First-principles data

Hf2TiN3 [I4/mmm] | LDA | atomic volume 10.6 Å³/atom
monoclinic ordered LaYP₀.₅Sb₀.₅Bi [P2/m], (100)-plane biaxial strain: -1.2% | PET-MAD-S 1.6 (machine-learned potential) | atomic volume 31.1 Å³/atom
tetragonal Ag₂AsAuSe₄ [I4̄] | HSEsol | atomic volume 25.1 Å³/atom
Cl3F [Cmc21], at 2 GPa | r²SCAN+D3(BJ) | atomic volume 20.8 Å³/atom
monoclinic AlB₃N₄ [Cm], uniaxial strain ε = +1.6% along [100] | vdW-DF-C09 | atomic volume 8.7 Å³/atom
orthorhombic Al₅As₃N₂ [Imm2] | HSE06 | atomic volume 16.8 Å³/atom
rhombohedral Ba₃Lu₄O₉ [R32] | SevenNet-l3i5 (machine-learned potential) | atomic volume 16.4 Å³/atom [experimental value: Ba3Lu4O9 (R3): volume = 16.24 Å³/atom (diffraction)]
orthorhombic Nb₄VZn [Amm2] | HSE06 | atomic volume 16.5 Å³/atom
Sr3V2O8 [R-3m] | HSE06 | atomic volume 14.2 Å³/atom [experimental value: volume = 14.10 Å³/atom (diffraction)]
tetragonal CNNbZr [P4/mmm] | MACE-MPA-0 (machine-learned potential) | atomic volume 11.8 Å³/atom
cubic HLi₃Te [Pm3̄m] | LDA | atomic volume 13.6 Å³/atom
Rb2CdO2 [I4/mmm] | r²SCAN+rVV10 | atomic volume 23.8 Å³/atom
trigonal CV₂ [P3̄m1], uniaxial strain ε = +2.4% along [112̄0] | HISS | atomic volume 10.3 Å³/atom [experimental value: unstrained CV2 (Pbcn): volume = 10.99 Å³/atom (diffraction)]
orthorhombic CuIrRuTa [Pmmm] | SevenNet-l3i5 (machine-learned potential) (remark: doubtful: it relaxed to a cell whose proportions differ from the given one's by over 8%) | atomic volume 14.7 Å³/atom
WMo2VC4 [Pmm2] | SevenNet-l3i5 (machine-learned potential) | atomic volume 10.2 Å³/atom
orthorhombic MoSiTa [Fmmm] | PET-OMAD-S (machine-learned potential) | atomic volume 15.0 Å³/atom
monoclinic ordered Zn₀.₈Cd₀.₂S₀.₄Te₀.₆ [Cm] | Stillinger-Weber (force field) | atomic volume 25.8 Å³/atom
body-centered cubic V, relaxed from R3̄m | HSE06 | atomic volume 13.0 Å³/atom [experimental value: volume = 13.78 Å³/atom (diffraction)]
tetragonal C₄MoTa₄ [I4/m] | SCAN+rVV10 | atomic volume 11.7 Å³/atom
rhombohedral CoPtSi₄ [R3̄m] | LDA | atomic volume 13.9 Å³/atom
MgPb5SSe5 [P2/m], +3% biaxial strain in the (001) plane | PBEsol | atomic volume 27.4 Å³/atom
tetragonal AlAs₂In₂Sb [I4̄m2], under 6 GPa | r2SCAN | atomic volume 26.1 Å³/atom
tetragonal PRu₂Si [P4/mmm] | SCAN | atomic volume 12.4 Å³/atom
cubic InPd₃ [Pm3̄m], uniaxial strain ε = -1% along [001] | LDA | atomic volume 15.2 Å³/atom